When CoAg2 (P-3m1, no. 164) is calculated with DFT-PBEsol (remark: not the ground state), the volume is 14.7 Å³/atom.

We ran PET-OMAD-S (machine-learned potential) on BAl2N3 (P3m1, no. 156) (at a pressure of 6 GPa) and found that its volume is 8.8 Å³/atom.

We ran DFT-PBE on BaCaTi2O6 (P4/mmm) and found that its volume is 12.5 Å³/atom.

We ran LAK on D022 TiAl3 and found that its volume is 15.8 Å³/atom.

We ran PET-OMat-S (machine-learned potential) on SbFeO3 (R3c, no. 161) (remark: not the ground state) and found that its volume is 13.7 Å³/atom.

When Td-TaIrTe4 (under biaxial strain of -2% in the (001) plane) is calculated with PBE+D3(BJ), the volume is 24.7 Å³/atom.

We ran DFT (r2SCAN) on Sc2InAl3Mg3O12 (Cm, no. 8) and found that its volume is 10.9 Å³/atom.

We ran GFN1-xTB (tight binding) on hexagonal close-packed Pd and found that its volume is 15.9 Å³/atom. When Pd (Fm-3m) is measured, the volume is 14.71 Å³/atom (diffraction).

We ran DFT-PBE on TiO2-II (Pbcn) and found that its volume is 10.5 Å³/atom. In the lab, TiO2 (P42/mnm) shows a volume of 10.39 Å³/atom (300 K, diffraction).

When Sn2GeTe3 (P-3m1) is calculated with DFT-PBEsol, the volume is 29.9 Å³/atom.

When Si2CN4 (Aea2, no. 41) (under biaxial strain of +2.4% in the (001) plane) is calculated with MACE-MPA-0+D3(BJ) (machine-learned potential), the volume is 13.8 Å³/atom.

When SnTiO4 (F-43m, no. 216) is calculated with DFT-PBEsol, the volume is 26.6 Å³/atom.

We ran GFN1-xTB (tight binding) on TiMoS4 (P-6m2, no. 187) (remark: doubtful: it relaxed to a cell whose proportions differ from the given one's by over 8%) and found that its volume is 17.6 Å³/atom.

When α-Sn is calculated with MACE-MPA-0 (machine-learned potential), the volume is 35.8 Å³/atom. Measurements on it find a volume of 34.19 Å³/atom (diffraction).

We ran PET-OMAD-S (machine-learned potential) on chalcopyrite In0.5Ga0.5P (I-42d, no. 122) (under biaxial strain of +3% in the (001) plane) and found that its volume is 23.2 Å³/atom.

When CdZn5O6 (Cm, no. 8) (under biaxial strain of -4.5% in the (010) plane) is calculated with DFT-PBE, the volume is 12.5 Å³/atom.

We ran PET-MAD-S 1.6 (machine-learned potential) on Ti3AlC2 (P63/mmc) (+0.5% biaxial strain in the (0001) plane) and found that its volume is 12.9 Å³/atom.

We ran DFT-PBEsol on Co3Ag3Sn2 (R-3m, no. 166) and found that its volume is 15.3 Å³/atom.

We ran DFT-PBE on MnRuP (Pnma, no. 62) and found that its volume is 13.3 Å³/atom.

When Cu2O (Pn-3m, no. 224) is calculated with SevenNet-l3i5 (machine-learned potential), the volume is 13.1 Å³/atom. Experiment gives Cu2O (Pn-3m) a volume of 12.96 Å³/atom (diffraction).

We ran Stillinger-Weber (force field) on Cd4STe2Se (Pmm2, no. 25) and found that its volume is 29.9 Å³/atom.

When tetragonal PbTiO3 (P4mm) (-3% biaxial strain in the (001) plane) is calculated with DFT-PBEsol, the volume is 13.1 Å³/atom. As measured, unstrained PbTiO3 (P4mm) has a volume of 12.68 Å³/atom (298 K, diffraction).

We ran DFT-PBE on GeSi2N4 (R3m, no. 160) (+1.2% uniaxial strain parallel to [1-100]) and found that its volume is 9.2 Å³/atom.

When ordered Hg0.5Zn0.5Te (P3m1, no. 156) is calculated with DFT-PBEsol, the volume is 31.3 Å³/atom.